Compound, Symmetry, System, Method, Remark, Result, observed
CdZnSeTe, R3m, "(11-20) facet, 15.3 Å slab", r²SCAN, doubtful: it includes the strain energy of another functional's geometry, γ_surf 0.33 J/m^2, -
ZrSn3S3Se5, Pm, "neutral native zirconium interstitial, 24-atom host supercell", PBE+D3(BJ), -, displacement d_max of the most displaced host atom 0.381 Å, -
β-magnesium chloride, -, "2D sheet, 4-layer-thick film", rev-vdW-DF2, -, me* 0.36 m_0, -
Li2MgMn3O8, R-3m, "substitutional vanadium on the manganese site, substitution level 1/6", HSE06, doubtful, computed largest energy gap near the Fermi level 2.094 eV, -
Ru2GeSi, P21, "(100) facet, 9.6 Å slab", SevenNet-l3i5 (machine-learned potential), -, γ_surf 1.51 J/m^2, -
GeSiCSn, R3m, -, LDA, -, D(E) averaged from about 0.4 eV below to about 0.4 eV above EF 0.185 states/eV per atom, -
Y2ScInN4, R3m, "neutral native yttrium interstitial, 32-atom host supercell", GGA-PBEsol, -, computed largest energy gap near the Fermi level 0.218 eV; computed ε(lowest unoccupied) − ε(highest occupied) 0.000 eV, -
HfW3O8, C2/m, -, optB88-vdW, -, atomic volume 11.7 Å^3/atom, -
FeNi2ZnAl2, Pm, -, GGA-PBE, -, D(E) averaged from about 0.4 eV below to about 0.4 eV above EF 0.611 states/eV per atom; spin polarization near the Fermi level -11.93 %; maximum site-projected spin moment 0.784 Bohr magnetons, -
Hf2ZrTiO8, P-42m, -, GGA-PBE, -, volumetric mass density 7.890 g/cm³; average distance from each atom to its closest neighbor 2.005 Å; unit-cell edge length a 5.079 Å; cell parameter along the c axis 5.092 Å; average distance between Zr and its 8 nearest neighbours 2.227 Å; average distance between Hf and its 8 nearest neighbours 2.214 Å, -
rutile GeO2, P42/mnm, "B substituting for Ge, 1 in 8", HSE06, -, computed largest energy gap near the Fermi level 2.880 eV; computed ε(lowest unoccupied) − ε(highest occupied) 0.000 eV; net spin magnetization integrated over the cell 0.996 Bohr magnetons; maximum site-projected spin moment 0.271 Bohr magnetons, "undoped GeO2 (rutile, P42/mnm): band gap = 4.68 eV (10 K, optical absorption)"
LaSe, -, "(001) film, about 9 Å thick, with Lu for the outermost La", SCAN, -, D(E) averaged from about 0.2 eV below to about 0.2 eV above EF 0.396 states/eV per atom, -